Task: estimate the DFT-r2SCAN result for Ca3In2NpN6 (C2/m).
Answer: net magnetization 0.00 μB/atom

Task: estimate the DFT-r2SCAN result for SrAu8Bi3 (P3m1).
Answer: first-neighbor distance r(Au–Au) 2.82 angstrom, Au–Bi nearest-neighbor distance 3.12 angstrom and Sr–Au nearest-neighbor distance 3.31 angstrom

Q: What does r2SCAN+rVV10 give for RbScPuBr6 (P-31c)?
A: The theoretical E_gap is 0.38 eV.

Task: estimate the r2SCAN+rVV10 result for orthorhombic rubidium iron telluride RbFe2Te3 (No. 63).
Answer: energy separation to the next valence band of the same spin 0.00 eV

Task: estimate the DFT-r2SCAN result for tetragonal VGeAs (No. 129).
Answer: lightness in the CIE L*a*b* color space 77, a* 1, CIE b* 0.00 and CIELAB chroma C* 1

Q: What does DFT-HSE06 give for monoclinic sodium iron oxide Na4FeO3 (No. 9)?
A: The theoretical smallest direct gap is 2.58 eV.

Task: estimate the DFT-r2SCAN result for tetragonal Mg4Zn intermetallic (No. 87).
Answer: mean Bader charge on magnesium atoms 0.64 e and mean Bader charge on zinc atoms -2.55 e

Task: estimate the DFT-r2SCAN result for trigonal calcium bismuth rhodium oxide CaBiRhO6 (No. 163).
Answer: K/G 2.26, longitudinal sound velocity v_L 5.10 km/s, S-wave velocity V_S 2.69 km/s, mean sound velocity v_m 3.01 km/s, Debye temp. 375 K and minimum lattice thermal conductivity 1.0 W/m-K

Q: What does DFT-HSE06 give for monoclinic sodium cerium chloride Na3Ce2Cl8 (No. 12)?
A: The largest magnitude of the magnetisation integrated over one Ce-centred atomic sphere is 1.34 μ_B.

Q: What does r2SCAN+rVV10 give for rhombohedral Hg3HfO2F6 (No. 166)?
A: The 2p-projected electron count per F site in the occupied bands is 5.6 and the occupied F 2p band center relative to the valence band maximum is -4.14 eV.

Q: What does DFT-r2SCAN give for orthorhombic ZrNiIn2 intermetallic (No. 63)?
A: The 4d-projected electron count per Zr site in the occupied bands is 3.1, the centre of gravity of the occupied Zr 4d states with respect to the Fermi energy is -2.12 eV, the 3d-projected electron count per Ni site in the occupied bands is 8.9, the centre of gravity of the occupied Ni 3d states with respect to the Fermi energy is -2.16 eV, the 5s-projected electron count per In site in the occupied bands is 1.0 and the centre of gravity of the occupied In 5s states with respect to the Fermi energy is -6.63 eV.

Task: estimate the r2SCAN+rVV10 result for monoclinic potassium silver zinc chloride KAgZnCl5 (No. 15).
Answer: V_zz(K) 1.48 ×10²¹ V/m², η_Q(K) 0.66, K quadrupolar coupling magnitude 2.16 MHz, max. NQR freq. (K) 1.15 MHz, V_zz(Ag) -9.11 ×10²¹ V/m² and η_Q(Ag) 0.82

Q: What does r2SCAN+rVV10 give for Ra2CdSb2 (Ibam)?
A: The V_zz(Ra) is -7.41 ×10²¹ V/m², the η_Q(Ra) is 0.88, the V_zz(Cd) is 0.74 ×10²¹ V/m², the η_Q(Cd) is 0.22, the V_zz(Sb) is -14.9 ×10²¹ V/m² and the η_Q(Sb) is 0.31.

Q: What does DFT-r2SCAN give for Cu5As2 (Ibam)?
A: The real part of the dielectric function at 633 nm is 8.8 and the ε_2 at 633 nm is 15.

Task: estimate the DFT-r2SCAN result for La3GaAl3 (C2/m).
Answer: μ_0M_s 0.069 T and spin polarization at E_F 45 %

Q: What does DFT-r2SCAN give for orthorhombic tantalum platinum selenide Ta2Pt3Se8 (No. 55)?
A: The atomic volume is 23.4 Å^3/atom.

Q: What does DFT-r2SCAN give for rhombohedral niobium carbide Nb4C3 (No. 160)?
A: The bare Drude plasma energy is 2.55 eV, the minimum Drude plasma frequency over polarization directions is 2.22 eV, the lowest-energy plasmon is 22.87 eV, the solar absorptance α_s (opaque) is 43 %, the luminous transmittance of a 10 nm thick film is 22 % and the spectral width of the hyperbolic regime is 0.00 eV.

Task: estimate the DFT-r2SCAN result for cubic manganese aluminum chromium sulfide MnAlCr4S8 (No. 216).
Answer: mean Bader charge on manganese atoms 1.20 e, mean Bader charge on aluminum atoms 2.31 e, mean Bader charge on chromium atoms 1.39 e and mean Bader charge on sulfur atoms -1.14 e

Q: What does r2SCAN+U+rVV10 give for orthorhombic cesium tungsten chloride Cs3WCl8 (No. 36)?
A: The mean Cs Bader volume is 38.1 Å³, the mean W Bader volume is 11.7 Å³ and the mean Cl Bader volume is 32.2 Å³.

Task: estimate the DFT-r2SCAN result for BaGeSi (P213).
Answer: mean Bader charge on barium atoms 1.25 e, mean Bader charge on germanium atoms -0.75 e and mean Bader charge on silicon atoms -0.50 e

Q: What does DFT-r2SCAN give for tetragonal BaRuIn2Ga intermetallic (No. 123)?
A: The abs. cross section per particle volume (small sphere in water, 400–700 nm) is 11 μm²/μm³ and the abs. cross section per particle volume (small sphere in water, 700–1350 nm) is 3.6 μm²/μm³.

Q: What does DFT-r2SCAN give for Pd4InAl3 (R3)?
A: The elastic constant C15 is -4.2 GPa.

Q: What does DFT-HSE06 give for Ca3WO6 (P21/c)?
A: The theoretical smallest direct gap is 4.91 eV, the theoretical SOC-corrected band gap is 4.64 eV and the theoretical direct gap E_g,dir with spin-orbit coupling included is 4.82 eV.
As measured, it has a band gap of 3.6 eV (powder, diffuse reflectance).

Task: estimate the DFT-r2SCAN result for Tl3Sc(BO3)2 (P-3m1).
Answer: m_e* in the ab plane 0.76 m_0 and electron effective mass along c 0.62 m_0

Q: What does DFT-r2SCAN give for triclinic LiPuO2(AsO4) (No. 2)?
A: The 6d-projected electron count per Pu site in the occupied bands is 1.5, the occupied Pu 6d band center relative to the valence band maximum is -3.73 eV, the 5f-projected electron count per Pu site in the occupied bands is 4.8, the occupied Pu 5f band center relative to the valence band maximum is -1.66 eV, the 4s-projected electron count per As site in the occupied bands is 0.5 and the occupied As 4s band center relative to the valence band maximum is -8.35 eV.

Task: estimate the DFT-r2SCAN result for orthorhombic calcium palladium phosphide Ca2Pd7P4 (No. 31).
Answer: mean Bader charge on calcium atoms 1.45 e, mean Bader charge on palladium atoms -0.21 e and mean Bader charge on phosphorus atoms -0.35 e

Task: estimate the DFT-r2SCAN result for monoclinic iron cobalt germanide Fe8Co2Ge (No. 12).
Answer: worst-axis resistivity scaling figure of merit ρ_0 × λ 14.5 ×10⁻¹⁶ Ω m² and spin polarization P of the electric current 77 %

Q: What does r2SCAN+rVV10 give for La4CSe2S (P2/m)?
A: The elastic constant C11 is 138 GPa, the elastic constant C12 is 43.8 GPa, the elastic constant C13 is 63.5 GPa, the elastic constant C22 is 141 GPa, the elastic constant C23 is 61.6 GPa and the elastic constant C33 is 127 GPa.

Task: estimate the DFT-r2SCAN result for rhombohedral potassium sodium indium fluoride KNa2InF6 (No. 146).
Answer: V_zz(K) 1.62 ×10²¹ V/m², η_Q(K) 0.00, K quadrupolar coupling magnitude 2.36 MHz, max. NQR freq. (K) 1.18 MHz, V_zz(In) 0.49 ×10²¹ V/m² and η_Q(In) 0.00

Task: estimate the DFT-r2SCAN result for Sc2ZrO (Cmmm).
Answer: shear modulus 59.2 GPa, Young's modulus 149 GPa, Poisson's ratio 0.26, volumetric mass density 4.65 g/cm^3, bulk modulus −V(∂P/∂V) 101 GPa and universal anisotropy 0.65

Task: estimate the DFT-r2SCAN result for TiTaGaC (P63mc).
Answer: formation energy from the elements -0.77 eV per atom

Task: estimate the DFT-r2SCAN result for tetragonal YScIn6 intermetallic (No. 123).
Answer: incompressibility 62 GPa